Calculations on MnTaO4 [P-1] with Boltzmann equation in r2SCAN yield a proportion of the phonon thermal conductivity due to interband tunnelling at 300 K in r2SCAN of 4.47 % and a mode-averaged phonon linewidth normalized by frequency at 300 K with the r2SCAN meta-GGA of 1.6 %.
Calculations on Zr5Pb3O [P63/mcm] with Eliashberg theory (on r2SCAN's linear response, with PBEsol's spin-orbit correction) yield a product λ⟨ω²⟩ of EPC constant and mean square phonon frequency in r2SCAN, with any SOC correction of 411 meV² and a logarithmic average phonon frequency ω_log in r2SCAN, including any spin-orbit correction of 15.5 meV.
With r2SCAN+rVV10, we obtain for CdPb2Bi2 [I4/mmm] a volume of 35.9 Å3/atom.
With r2SCAN, for the best-conducting or the mean polarisation, we obtain for Zr8C3N2 [R-3m] (remark: above a zero of ε1 at 1.52 eV that is too damped to count) a lowest plasmon energy (best-conducting or mean polarization) of 16.64 eV.
With r2SCAN+rVV10, we obtain for BaCdS2 [Pnma] a mass per unit volume of 4.95 g/cc, a decomposition energy (negative if stable) of 13 meV per atom and a cohesion energy of 4.05 eV per atom.
Calculations on SrCuScTe3 [Pnma] with r2SCAN yield a volume of 28.1 Å3/atom.
Calculations on CaAgVO4 [Pnma] with r2SCAN yield a κ_lat along the a axis at 300 K from the phonon Boltzmann equation in r2SCAN of 2.28 W/m-K, a b-axis κl at T = 300 K obtained by solving the BTE with the r²SCAN functional of 1.53 W/m-K, a c-axis phonon thermal conductivity κph at T = 300 K (Boltzmann transport equation, r²SCAN meta-GGA) of 1.51 W/m-K, a Λ at κ_cum/κL = 0.5 (r2SCAN phonon BTE, 300 K) of 3.7 nm, an isotropic average of the lattice thermal conductivity tensor at 300 K without isotopic disorder (phonon Boltzmann equation, r2SCAN meta-GGA) of 1.79 W/m-K and a four-phonon (4ph) share of scattering among the phonons responsible for heat transport at 300 K from the Peierls–Boltzmann equation in r2SCAN of 22.5 %.
Calculations on MnP-type ZrTe with r2SCAN+rVV10 yield an E_f of -1.04 eV per atom.
In the lab, MgMn6Ge6 (P6/mmm) shows an ordered moment of 2.02 μB (for Mn, 1.4 K, neutron powder diffraction) and a saturation moment per atom of 0.9385 μB (polycrystal, in a saturating field, 5 K, magnetisation at 9 T). Calculations on MgMn6Ge6 [Cmmm] with r2SCAN (remark: the magnetic order is undecided) yield a maximum local magnetic moment of 3.21 μB, a saturation magnetization of 0.00 T, an abs((N_↑ − N_↓)/(N_↑ + N_↓)) at EF of 0.00 % and an energy gain of the FM state over the most stable alternative spin configuration of -1 meV per magnetic atom.
With PBEsol, we obtain for Sc7Ga2Te2 [Imm2] an E_f of -0.75 eV per atom.
With r2SCAN0, we obtain for Sr2Ge3O8 [P21/c] an E_f of -2.35 eV per atom.
With r2SCAN+rVV10, we obtain for a (221) slab of Ga6SnTe10 [C2] (remark: perhaps lowered by a distortion) a γ_surf of 0.39 J m⁻².
Experimentally, HfO2 (phase not stated) has a band gap of 6.0 eV (gate dielectric). Calculations on ferroelectric orthorhombic HfO2 with PBE0 yield a calculated bandgap of 6.85 eV.
With r2SCAN, we obtain for V3W [Fm-3m] a volume of 14.0 Å3/atom.
Calculations on a (331) slab of ScTiRu2 [Fm-3m] with r2SCAN yield a γ_surf of 2.51 J m⁻².
Calculations on La3In5O12 [Ia-3d] with HSE06 yield a calculated Eg (direct) of 3.67 eV.